DFT results

KCoO2 (space group P4/nmm) was studied in GGA-PBEsol (remark: not the ground state), where its volume equals 14.2 Å³/atom. Experiment gives it a volume of 14.36 Å³/atom (diffraction).